Computed values

| Crystal | Space group | System | Method | Remark | Result | observed |
|---|---|---|---|---|---|---|
| Ag₄Ga₄S₆TeSe | P1 | Mg-for-Ga substitution (site 3 of 4), 12.5% Mg doping | r²SCAN0 | doubtful | total spin moment ms of the cell 0.000 μ_B; max. atomic spin moment ms 0.000 μ_B | - |
| HfPdSi | - | (001) film, about 11 Å thick, with Ni for the outermost Si | GGA-PBEsol | - | electron work function 3.8 eV | - |
| RbKCl₂ | P4/mmm | - | PET-OMat-S (machine-learned potential) | - | cell volume per atom 35 Å3/atom | - |
| Y₂Ti₂GeSi | P4mm | Sn-for-Ge substitution, substitution level 1/4 | DFT-LDA | - | ΔE_sub 0.6 eV | - |
| ScAlN₂(101̄0) slab | R3̄m | 5.3 Å thin film | GGA-PBEsol | - | calculated minimum direct energy gap 0.517 eV | - |
| BaSrHfTiO₆ | Pmm2 | - | GGA-PBE | - | incompressibility 134 GPa | - |
| TaSe₂ | P6₃/mmc | neutral Ta monovacancy, 24-site supercell | GGA-PBE | - | DOS within ~0.4 eV of EF 0.571 states/eV per atom | - |
| PdNi(101̄0) slab | R3̄m | 6.1 Å thin film | GGA-PBEsol | - | electron work function 5.1 eV | - |
| Ga4ScAl3O12 | P1 | - | HSE06 hybrid DFT | doubtful: it includes the strain energy of another functional's geometry | energy of mixing ΔE_mix (reference states: GaAlO₃ and GaScO₃, both in space group Cm) -13.81 meV/atom | - |
| Cd₂P₃I(001) slab | C2/c | 7.4 Å thin film | SCAN | - | valence band maximum below the vacuum level 4.9 eV | - |
| rock-salt NaF(001) slab | - | 9.4 Å thin film | PW91 | - | γ_surf 0.3 J/m^2 | - |
| CdSnO3 | C2/m | neutral Sn vacancy, 30-atom cell, from the pure elements | GGA-PBE | - | formation energy 10.0 eV | - |
| Ni₃In₂Sb₂(001) slab | C2/m | 5.1 Å thin film | GGA-PBE | - | γ_surf 0.8 J/m^2 | - |
| Ge₄Si | C2/m | - | r2SCAN meta-GGA | - | calculated maximum gap around the Fermi energy 0.788 eV; calculated HOMO-LUMO gap 0.788 eV | Ge0.8Si0.2 (diamond, random alloy, Fd-3m): band gap = 0.85 eV (300 K) |
| α-MgH₂ | - | - | GGA-PBEsol | - | lattice constant a 4.469 Å; c lattice constant 3.005 Å; mass per unit volume 1.456 g/cm³; mean NN distance 1.924 Å; avg. distance from Mg to its 6 NNs 1.938 Å | a = 4.517, c = 3.02 Å (tetragonal), density = 1.45 g/cm³ |
| MgVCrO₄ | Imma | neutral Cr-on-vanadium antisite defect, 28-site supercell | GGA-PBEsol | - | mean radial displacement of the defect's first coordination shell (positive outward) -0.020 Å; largest displacement of a host atom 0.034 Å | - |
| Rb₃Bi | - | (0001) slab, thickness ≈ 12 Å, Na substituted for the outermost Rb | GGA-PBE | - | mean NN distance 3.643 Å; height difference Δz between the highest and lowest atoms 8.602 Å; distance from a substituted site to the nearest host atom in the film 3.486 Å | - |
| β-tin Si(001) slab | I4₁/amd | 4.6 Å thin film | SCC-DFTB (tight binding) | doubtful | DOS within ~0.2 eV of EF 0.352 states/eV per atom | - |
| TiSi | Cmmm | (100) surface, 9.1 Å film | vdW-DF-cx | doubtful: it includes the strain energy of another functional's geometry | γ_surf 2.0 J/m^2 | - |
| GeSn2SiO8 | P3 | - | GGA-PBE | - | mass per unit volume 3.145 g/cm³; mean NN distance 1.733 Å; lattice constant a 5.433 Å; c lattice constant 9.628 Å; avg. distance from Si to its 4 NNs 1.636 Å; avg. distance from Sn to its 4 NNs 1.950 Å | - |
| TiRuO₄ | P4̄2₁m | N-for-O substitution (next to 1 Ru and 2 Ti), 6.25% N doping | SCAN | - | DOS within ~0.4 eV of EF 0.481 states/eV per atom | - |
| PbSi₂Ge₃ | P3m1 | As-for-Ge substitution (next to 1 Pb and 3 Si), biaxially strained by +0.75% in the (0001) plane ({111} in cubic notation), substituted fraction 1/12 | WC | - | DOS within ~0.4 eV of EF 0.231 states/eV per atom | - |
| Al3GaSb2As2 | Fmm2 | - | PET-OMat-S (machine-learned potential) | - | vL (polycrystal) 4.845 km s⁻¹; transverse sound velocity vt of the polycrystalline aggregate 2.783 km s⁻¹; Debye temperature derived from elastic moduli 307.5 K | - |
| HfGeO₄(100) slab | Cmmm | 9.8 Å thin film | DFT-LDA | doubtful: it includes the strain energy of another functional's geometry | γ_surf 1.3 J/m^2 | - |